First-principles data

Formula  Symmetry  System  expt.  Method  Result
ordered Sn₀.₅Ge₀.₅Te₀.₂₅Se₀.₇₅  Pm, no. 6  -  -  rev-vdW-DF2  Se–neighbour distance averaged over the 3 closest atoms 2.747 Å; Te–neighbour distance averaged over the 3 closest atoms 2.798 Å
ordered BiSbSe₁.₅Te₁.₅  C2/m, no. 12  -  -  PET-MAD-S 1.6+D3(BJ) (machine-learned potential)  V/N 30.8 Å^3/atom
NbWMo₂  Cmm2, no. 35  neutral tungsten-site vacancy, 36-site supercell  -  PBE  near-Fermi-level density of states (DOS, window half-width ≈ 0.4 eV) 0.655 states/eV per atom
CaSi  -  thin (001)-oriented layer, ~8 Å thick  -  PBE  unit cell dimension a 4.525 Å; b 10.75 Å; average distance from each atom to its closest neighbor 2.745 Å; thickness d from the bottommost to the topmost atom 6.247 Å
GaInN2  P3m1  -  In0.5Ga0.5N (alloy, wurtzite, P63mc): band gap 1.75 eV (film, 295 K, optical absorption)  r2SCAN  calculated widest DOS gap near the Fermi level EF 0.669 eV; calculated highest occupied to lowest unoccupied eigenvalue gap 0.669 eV
ordered MoSe₁.₅Te₀.₅  -  atomically thin sheet  -  PBE  me* 0.57 m₀
ordered Hf₀.₅Zr₀.₅S₀.₅SeTe₀.₅  -  atomically thin sheet  -  PET-OMAD-S (machine-learned potential)  enthalpy of mixing from the two-dimensional end members Hf₂SSe₂Te and Zr₂SSe₂Te of the same structure type 0.416 meV/atom
Ti₂Zr₃Al  R32, no. 155  neutral titanium on the zirconium site, 24-site supercell  -  PBEsol  mean radial shift ⟨Δr⟩ of the defect's first neighbours (negative if inward) -0.043 Å; largest displacement of a host atom 0.070 Å
CuAu-ordered In₀.₅Ga₀.₅Sb  -  neutral indium on the gallium site, 32-site supercell  -  LDA  mean radial shift ⟨Δr⟩ of the defect's first neighbours (negative if inward) 0.132 Å; largest displacement of a host atom 0.132 Å
calcite-type GaBO3  R-3c  neutral H interstitial, 40-atom cell, from the pure elements  -  r2SCAN  formation enthalpy 3.75 eV
Sn₃S₂Se₄  C2/m, no. 12  atomically thin sheet, 1 layer thick  -  PBE+D3(BJ)  average distance from each atom to its closest neighbor 2.647 Å; thickness d from the bottommost to the topmost atom 3.277 Å; unit cell dimension a 3.769 Å; b 19.53 Å
ordered Ta₀.₅Nb₀.₅Co₃  P6̄m2, no. 187  neutral cobalt-site vacancy (site 2 of 2), 24-site supercell  -  PBEsol  near-Fermi-level density of states (DOS, window half-width ≈ 0.4 eV) 1.173 states/eV per atom